Calculated properties

formula & symmetry & method & result & observed \\
\hline
rhombohedral Tl$_3$BiSe$_3$ & R3m, No. 160 & r²SCAN & hole mass (harmonic mean over directions) 0.438 m_e & - \\
hexagonal ZnO & P6$_3$/mmc, No. 194 & PBE+D3(BJ) & volume 14 Å³ per atom & ZnO (P63mc): volume 11.80 Å³/atom (diffraction) \\